Computed values

When Al$_4$GaInSe$_6$ in Cm, no. 8 (under +2.25% shear between [010] and [001]) is calculated with r2SCAN+D3(BJ), the energy relative to the unstrained cell is 0.312 meV/atom and the shear stress is 0.174 GPa.

When Cu$_3$TaZr$_2$ in P4/mmm, no. 123 is calculated with HSE06, the computed band gap is 0.00 eV.

In experiments on CO2 (Pa-3) at ambient pressure, the volume is 14.82 Å³/atom (150 K, diffraction). When CO$_2$ in R$\bar{3}$c, no. 167 (at p = 2 GPa) is calculated with r2SCAN+rVV10, the volume is 12.0 Å³ per atom.

When ScAgZrSe4 in Imma is calculated with vdW-DF-cx (remark: doubtful: it includes the strain energy of another functional's geometry), the formation energy is -1.24 eV per atom.